Calculated properties

Calculations on orthorhombic HfSnO₄ in No. 65 with WC yield a formation energy of -2.61 eV per atom.
With AM05, we obtain for hexagonal-diamond germanium in No. 194 (under 3 GPa pressure) a mean atomic volume of 22.2 Å3/atom. As measured, Ge (Fd-3m) at ambient pressure has a volume of 22.63 Å³/atom (298 K, diffraction).
With DFT-PBEsol, we obtain for Ba2ZrTe4 in I4/mmm a mean atomic volume of 37.4 Å3/atom.
Calculations on a two-dimensional (2D) nanosheet of Cd₂AsI with DFT-PBE (remark: doubtful: the gap is so narrow that the bands may be inverted) yield a conduction-band effective mass of 0.04 m₀.
Calculations on monoclinic CrPtO₂ in No. 12 (+1.2% uniaxial strain parallel to [001]) with DFT (LDA) yield a computed E_g of 0.00 eV.
Calculations on hexagonal copper(II) selenide in No. 186 with vdW-DF-cx yield a computed E_g of 0.00 eV.
Calculations on trigonal In₃TlSb₄ in No. 156 with SevenNet-0 (machine-learned potential) yield a Hill-averaged shear modulus G_H of 11.16 GPa, a Young's modulus (Voigt–Reuss–Hill average) of 30.37 GPa, an elastic stiffness coefficient c11 of 51.59 GPa, an elastic stiffness coefficient c12 of 30.18 GPa, an elastic stiffness coefficient c13 of 26.01 GPa and an elastic stiffness coefficient c33 of 60.02 GPa.
Calculations on rhombohedral ordered AlP₀.₂Sb₀.₈ in No. 160 with DFT-PBE yield a mean atomic volume of 28.3 Å3/atom.
Calculations on rhombohedral BVCSn in No. 160 with r2SCAN+rVV10 (remark: doubtful: it includes the strain energy of another functional's geometry) yield a formation energy of 0.25 eV per atom.
With CHGNet 0.3.0 (machine-learned potential), we obtain for orthorhombic ordered Sn₀.₅Si₀.₅O₂ in No. 65 (+3% biaxial strain parallel to (001), zero out-of-plane strain) a lowest optical-branch frequency at the BZ center (negative for an imaginary mode) of 145.6 cm⁻¹.
With DFT (r2SCAN), we obtain for Y2Fe2O5 in Pbam a largest single-site spin moment (m_max) of 3.540 μ_B.
Calculations on rhombohedral NbFe₃Li₃O₈ in No. 166 with PBE+U yield a largest single-site spin moment (m_max) of 4.041 μ_B, an electronic density of states near the Fermi level (within about 0.4 eV) of 0.232 states/eV per atom and a spin polarization near the Fermi level of -100 %.
Calculations on rock salt titanium nitride in No. 225 with DFT-PBE yield an electronic density of states near the Fermi level (within about 0.2 eV) of 0.423 states/eV per atom, an average Fermi velocity of 7.051 10⁵ m/s, an unscreened plasma energy averaged over polarisation directions of 7.685 eV and a product of resistivity and electron mean free path, averaged over directions of 6.045 10⁻¹⁶ Ω m². As measured, it has a plasma energy of 7 eV.
With PET-OMat-S (machine-learned potential), we obtain for FeCoPdNi in Pmmm (remark: without LO-TO splitting) a highest Γ-point phonon frequency of 255 cm⁻¹.
Calculations on trigonal Zn₂Sn₃MgO₆ in No. 156 with DFT (r2SCAN) yield a formation energy of -1.45 eV per atom.
Calculations on monoclinic Mo₅ZrN₆ in No. 12 with rVV10 yield an electronic density of states near the Fermi level (within about 0.4 eV) of 0.391 states/eV per atom.